First-principles data

LuScAu2O6 [P2/m], on the lattice of ScGaAu2O6 by HSE06 hybrid DFT -> calculated smallest direct gap 2.391 eV
α-tin monosulfide, uniaxial strain ε = +1% along [001] by HISS -> calculated smallest direct gap 1.971 eV; vs measured: unstrained SnS (orthorhombic, Pnma): smallest direct gap 1.3 eV (bulk)
Mg2HgZnS4 [#156] by HISS -> calculated smallest direct gap 2.612 eV, hole mass (harmonic mean over directions) 0.508 m_e
TiSnS4 [#156], -3% biaxial strain parallel to (0001), zero out-of-plane strain by r2SCAN+rVV10 -> calculated smallest direct gap 0.690 eV
CsPbBiF6 [#149] by HSE06 hybrid DFT -> calculated smallest direct gap 4.736 eV
Cs2TiCl4Br2 [C2/m] by DFT-LDA -> calculated smallest direct gap 1.839 eV
CaSiO2S [P4mm] by DFT-LDA -> calculated smallest direct gap 1.265 eV
2H-MoTe2 [P63/mmc], -1.5% uniaxial strain along [1-100] by r2SCAN+rVV10+SOC -> calculated smallest direct gap 1.055 eV; vs measured: unstrained MoTe2 (P63/mmc): smallest direct gap 1.03 eV (room-temperature photoluminescence)
Ca2ThS4 [Cmmm], -4.5% uniaxial strain along [001], other dimensions held by PBE0+SOC -> calculated smallest direct gap 4.043 eV
InAl2P3 [#119] by WC -> calculated smallest direct gap 1.681 eV
CsPbBr3 (cesium lead bromide) [#63], +3.6% biaxial strain parallel to (010), zero out-of-plane strain by HSE06 hybrid DFT -> calculated smallest direct gap 3.683 eV
Ta2O5 (tantalum pentoxide) [#59], uniaxial strain ε = -1.5% along [010] by MN15 -> calculated smallest direct gap 6.263 eV; vs measured: unstrained Ta2O5 (Amm2): band gap 4.0 eV (powder, diffuse reflectance)
2H-silicon carbide, (11-20) biaxial strain, ε = +2.4% by r2SCAN0 -> calculated smallest direct gap 6.068 eV; vs measured: unstrained SiC (cubic, F-43m): smallest direct gap 6.0 eV (300 K)
Mg2CdSe2Te [Cmc21], -3% uniaxial strain along [100], other dimensions held by r2SCAN+D3(BJ) -> calculated smallest direct gap 2.451 eV
GaAl3BAs5 [#160], -2.25% biaxial strain parallel to (0001), zero out-of-plane strain by DFT (PBEsol) -> calculated smallest direct gap 0.311 eV
Ag3HF2 [#164], at the lattice parameters of Na3HF2 by HSE06 hybrid DFT (remark: doubtful) -> calculated smallest direct gap 2.443 eV